Simulation summary

- Mg4Se3O (space group P-43m): TM cell volume per atom 21 Å3/atom
- Hg3ZnTe4 (space group Pm), -3.6% uniaxial strain along [100]: r2SCAN+D3(BJ)-ATM (remark: doubtful: the gap is so narrow that the bands may be crossed or inverted) calculated VBM–CBM gap 0.1 eV
- monoclinic Cu4NiCo (space group P2/m, #10): DFT (r2SCAN) DOS near EF (about ±0.4 eV) 0.524 states/eV per atom, degree of spin polarisation around EF -38.89 %, Γ-point frequency of the computational cell's topmost phonon branch 278.2 cm-1, max. atomic spin moment ms 1.973 μ_B, formation energy referenced to the P-3m1 phases of NiCu2 and CoCu2 1.053 meV/atom
- VTaP2 (space group P-3m1), on the lattice of VWP2: DFT (r2SCAN) (remark: doubtful) ⟨vF⟩ 2.883 10⁵ m/s, ħω_p,c 3.264 eV
- orthorhombic iron monoaluminide (space group Imma, #74), under biaxial strain of +2% in the (001) plane: MS-PBEl (remark: doubtful: it relaxed to a cell whose proportions differ from the given one's by over 8%) DOS near EF (about ±0.2 eV) 0.554 states/eV per atom, ⟨vF⟩ 3.988 10⁵ m/s, degree of spin polarisation around EF -35.18 %, max. atomic spin moment ms 2.169 μ_B, E_strained − E_unstrained 9.975 meV/atom, average in-plane stress (σxx + σyy)/2 (tensile > 0) 6.113 GPa; vs experimental value: unstrained FeAl (Pm-3m): ordered moment = 0 μB (for Fe)
- Ce3FeN (space group Pm-3m): DFT (PBEsol) (remark: not the ground state) second-order elastic constant C44 14.33 GPa, max. atomic spin moment ms 2.793 μ_B, ν_VRH 0.352, polycrystalline longitudinal sound velocity 3.875 km s⁻¹, transverse elastic wave velocity in the polycrystal 1.854 km s⁻¹, Debye temperature from elastic wave velocities 225.0 K
- monoclinic NaAsH2 (space group Cm, #8): PBE0 calculated minimum vertical band gap 2.961 eV
- tetragonal Cu2LiAu (space group P4/mmm, #123): OFR2 DOS near EF (about ±0.2 eV) 0.280 states/eV per atom, ⟨vF⟩ 8.168 10⁵ m/s
- trigonal HfP2O6F2 (space group P-3m1, #164): rVV10 cell volume per atom 14 Å3/atom
- tetragonal AuNi (space group P4/nmm, #129): HSEsol (remark: doubtful: the cell isn't fully relaxed) magnetization M 0.5 μB per atom
- CsYMgSe3 (space group Cmcm): vdW-DF3-opt2 calculated VBM–CBM gap 2.3 eV
- tetragonal Zn6Au3CdRh2 (space group I4mm, #107): DFT (r2SCAN) DOS near EF (about ±0.4 eV) 0.254 states/eV per atom, Γ-point frequency of the computational cell's topmost phonon branch 236.8 cm-1, formation energy referenced to the P4/mmm phases of RhAu2Zn3 and RhCd2Zn3 -12.16 meV/atom
- Zr3Mo (space group Imma): DFT (r2SCAN) cell volume per atom 21 Å3/atom
- rhombohedral Pt3S2 (space group R32, #155): hybrid DFT (HSE06) calculated VBM–CBM gap 0.0 eV
- monoclinic CuBaSi2P3 (space group P2_1/m, #11): AM05 (remark: doubtful: the gap is so narrow that the bands may be inverted) electron band mass 0.26 m_0
- hexagonal GaHf2N (space group P6_3/mmc, #194): DFT (PBEsol) cell volume per atom 15 Å3/atom
- SnGeSSe (space group R3m), +3% biaxial strain in the (0001) plane: DFT (PBEsol) E_strained − E_unstrained 10.96 meV/atom, average in-plane stress (σxx + σyy)/2 (tensile > 0) 2.587 GPa
- TiAu2Al (space group P63/mmc): DFT (PBEsol) formation energy per atom -0.4 eV per atom
- CsLiTeBr6 (space group P312): DFT (r2SCAN) cell volume per atom 39 Å3/atom
- monoclinic AgY2NaSe4 (space group P2/m, #10), at p = 4 GPa: DFT (r2SCAN) (remark: without LO-TO splitting) highest optical phonon frequency at Γ 232 cm-1
- Hf3Fe2Ni (space group P4/mmm), +3% uniaxial strain along [100], other dimensions held: DFT (PBEsol) lowest zone-centre optic mode frequency (negative when imaginary) 58.14 cm-1
- triclinic SnCsTeS2 (space group P1, #1): PET-OMat-S (machine-learned potential) compression modulus 12 GPa
- cubic Al2RuZr (space group F-43m, #216): SCAN+rVV10 formation energy per atom -0.6 eV per atom
- rhombohedral zinc cyanamide (space group R-3m, #166): DFT (LDA) (remark: doubtful) mh* (harmonic average over directions) 0.892 m_0